DFT results

1. SnTiPb2O6 (P4/mmm): PBE calculated smallest direct gap 1.851 eV
2. β-Ga2Se3 (Cc): HSE06@PBE calculated smallest direct gap 1.951 eV [observed: band gap = 1.98 eV (β, 300 K, electrical)]
3. Cu2TlBr3 (Cmcm), in the CsCu2Br3 lattice: AM05 calculated smallest direct gap 1.780 eV
4. CdSnSi2O6 (C2/c), in the SnZnSi2O6 lattice: r2SCAN calculated smallest direct gap 3.306 eV
5. ordered In0.125Ga0.875Se (P3m1), (0001) plane strained biaxially by -4.5%, remaining dimensions unchanged: HSE06@PBE calculated smallest direct gap 2.266 eV
6. HfSiO4 (I41/amd), +1.2% strain applied along the [100] axis: PBEsol calculated smallest direct gap 5.443 eV
7. AlPS4 (I222), (001) plane strained biaxially by +2.4%, remaining dimensions unchanged: HSE06 calculated smallest direct gap 3.788 eV
8. ordered Ge0.25Si0.75O2 (P3), (0001) plane strained biaxially by -1.5%, remaining dimensions unchanged: PBE0@PBE calculated smallest direct gap 7.623 eV
9. ordered Cd0.25Zn0.75Se0.75Te0.25 (Cm): PBEsol calculated smallest direct gap 0.308 eV
10. MgNa2SiO4 (C2221): HSE06@PBE calculated smallest direct gap 5.492 eV
11. ordered Ge0.625Si0.375 (P3m1), pressurized to 0.5 GPa: PBE0 calculated smallest direct gap 1.607 eV
12. PbGePBr (Pmn21): HSE06@PBE calculated smallest direct gap 1.462 eV
13. GeSb2S2Te2 (R3m), biaxial ε_∥ = +1%, (0001) plane: HSE06 calculated smallest direct gap 0.922 eV
14. SrCaTi2O6 (P4/mmm), on the lattice of SrCaHf2O6: HSE06 calculated smallest direct gap 3.111 eV
15. YSc2GaN4 (I-4m2): PBE calculated smallest direct gap 0.625 eV
16. SnSi3 (P-4m2), +2.25% uniaxial strain along [110], other dimensions held: GW (G0W0@PBE) calculated smallest direct gap 0.774 eV
17. Sb2SSeTe, sheet: PBE calculated smallest direct gap 1.109 eV
18. GaSb, biaxial ε_∥ = +1%, (001) plane: PBEsol+SOC (remark: doubtful: the gap is so narrow that the bands may be crossed or inverted) calculated smallest direct gap 0.053 eV [observed: unstrained GaSb (zinc blende, F-43m): band gap = 0.72 eV (300 K, optical absorption)]
19. rhombohedral KNbO3 (R3m), +2% uniaxial strain along [0001]: GW (G0W0@PBE) calculated smallest direct gap 4.965 eV
20. Al2CeCaO6 (R32), pressurized to 2 GPa: SCAN calculated smallest direct gap 1.570 eV
21. HfSc6MgO12 (C2), biaxial ε_∥ = -1.5%, (001) plane: r2SCAN calculated smallest direct gap 4.480 eV
22. ordered LiTa0.5Nb0.5O3 (R3), shear strain of +4.5% between the [1-100] and [11-20] directions: GLLB-SC calculated smallest direct gap 5.983 eV
23. ZrLaNO2 (Pmma): HSE06@PBE calculated smallest direct gap 2.528 eV [observed: ZrLaNO2 (Pnma): band gap = 2.8 eV]
24. VAlO4 (P-421m): PBE calculated smallest direct gap 1.114 eV
25. Cd2Sb2O7 (Fd-3m), +1% uniaxial strain along [001]: PBEsol calculated smallest direct gap 0.653 eV
26. ScBa2NbO6 (P4/mmm), +1.5% biaxial strain in the (001) plane: B3LYP+D3(BJ)-ATM calculated smallest direct gap 2.287 eV
27. HfO2 (Pnma), in the TiO2 lattice: PBE calculated smallest direct gap 4.795 eV [observed: unstrained HfO2 (monoclinic, P21/c): smallest direct gap = 5.61 eV (powder, 300 K, diffuse reflectance)]
28. CdHgI4 (C2/m): GLLB-SC calculated smallest direct gap 2.020 eV
29. alpha-quartz SiO2 (P3121): PBEsol+D3 calculated smallest direct gap 6.117 eV [observed: SiO2 (P42/mnm): optical gap = 8.75 eV (single crystal, 290 K, optical absorption threshold)]
30. ordered AlAs0.5P0.5 (P3m1): GW (G0W0@PBE) calculated smallest direct gap 2.774 eV
31. Sc2BiLaO6 (P3m1): PBE calculated smallest direct gap 2.044 eV
32. ordered Mg0.5Cd0.5S (P3m1), +0.5% strain applied along the [1-100] axis: HSE06@PBE calculated smallest direct gap 2.819 eV